crystal & space group & case & theory & remark & result & measured \\
\hline
MnNiPdPt & Pmmm & - & PET-OMat-S (machine-learned potential) & - & ΔH$_{f}$ -0.3 eV per atom & - \\
BaCuO$_{2}$SrTe & P4mm & superlattice, 1/1 stacking & PBE & - & cell volume per atom 21 Å³/atom & - \\
ordered W$_{0.5}$Mo$_{0.5}$SeS & P$\bar{6}$m2 & superlattice, 2/2 stacking & PBE+D3(BJ) & - & directionally averaged hole effective mass (harmonic mean) 0.753 m0; modulus of rigidity (Hill average) 45.85 GPa; Hill-averaged Young's modulus 109.7 GPa; single-crystal elastic constant C11 218.1 GPa; single-crystal elastic constant C12 45.38 GPa; single-crystal elastic constant C13 11.76 GPa & - \\
H$_{4}$HfSn & R$\bar{3}$m & - & LDA & doubtful: it includes the strain energy of another functional's geometry & ΔH$_{f}$ -0.2 eV per atom & - \\
Co$_{2}$NiSi$_{2}$Ti & Pmc2$_{1}$ & superlattice, 1/1 stacking & PET-OMat-S (machine-learned potential) & - & ΔH$_{f}$ -0.6 eV per atom & - \\
AgNaO & Pmmm & superlattice, 1/1 stacking & MACE-MPA-0+D3(BJ) (machine-learned potential) & - & elastic Debye temperature θ$_{D}$ 332.3 K & - \\
Mo2TeSSe2 & R3m & 1 + 1 superlattice & PET-MAD-S 1.6+D3(BJ) (machine-learned potential) & - & cell volume per atom 21 Å³/atom & - \\
InPSZn & R3m & - & BLYP & - & directionally averaged hole effective mass (harmonic mean) 0.153 m0 & - \\
4H-SeZn & P6$_{3}$mc & - & PBEsol & - & cell volume per atom 22 Å³/atom & SeZn (F-43m): volume = 22.76 Å³/atom (diffraction) \\
NaAgCl2 & P4/mmm & 3 + 3 superlattice & PBEsol & - & directionally averaged hole effective mass (harmonic mean) 0.751 m0 & - \\
ordered Al$_{0.5}$Ga$_{0.5}$N & Pca2$_{1}$ & superlattice, 2/2 stacking & PBE & - & crystal density 4.621 g cm⁻³; mean NN distance 1.916 Å; lattice parameter along the a axis 5.495 Å; cell parameter along the b axis 6.347 Å; lattice parameter c 5.140 Å; mean Ga–neighbor distance (4 nearest neighbors) 1.970 Å & - \\
Sb2SeTe2 & - & sheet, two layers, parallel, Te over Te & PBE+D3(BJ) & - & theoretical E$_{g}$^dir 0.395 eV & - \\
CdPb$_{3}$Se$_{4}$ & R$\bar{3}$m & - & PBEsol & - & ΔH$_{f}$ -0.5 eV per atom & - \\
MgCdZn2S4 & P3m1 & 2 + 2 superlattice & LDA & - & ΔH$_{f}$ -1.0 eV per atom & - \\
BiGaInSb & R3m & superlattice, 2/2 stacking & PBEsol & - & cell volume per atom 33 Å³/atom & - \\
L10 FePt & P4/mmm & - & PW91 & - & magnetic moment per atom 1.7 μB per atom & net moment = 1.7 μB/atom \\
Bi$_{2}$MnTe$_{4}$ & - & two-dimensional structure & PBE+D3(BJ) & - & lattice parameter along the a axis 4.252 Å; mean NN distance 2.962 Å; vertical height h between the lowest and highest atoms 10.84 Å & - \\
ordered InSe$_{0.5}$S$_{0.5}$ & - & two-dimensional structure, bilayer, 180° twist, S on top of Se & BLYP+D3(BJ) & doubtful & ionization potential 5.4 eV & - \\
Mn$_{2}$Ni$_{3}$Pt$_{3}$ & Pmmm & - & WC & doubtful: it includes the strain energy of another functional's geometry & ΔH$_{f}$ -0.2 eV per atom & - \\
ClCrP & - & two-dimensional structure & r²SCAN+rVV10 & - & magnetic moment per atom 0.7 μB per atom & - \\
ordered CdTe$_{0.25}$S$_{0.25}$Se$_{0.5}$ & P3m1 & superlattice, 1/1 stacking & Stillinger-Weber (force field) & - & cell volume per atom 28 Å³/atom & - \\
AlBSb$_{2}$ & P$\bar{4}$m2 & - & PBE & - & crystal density 4.871 g cm⁻³; mean NN distance 2.440 Å; lattice parameter along the a axis 4.023 Å; lattice parameter c 5.924 Å; mean Al–neighbor distance (4 nearest neighbors) 2.632 Å & - \\
Ge2SbBiSe5 & - & sheet & RPBE & doubtful & ionization potential 5.0 eV & - \\
C & - & sheet, two layers, parallel, C over a hollow & LDA & - & work function 4.5 eV & - \\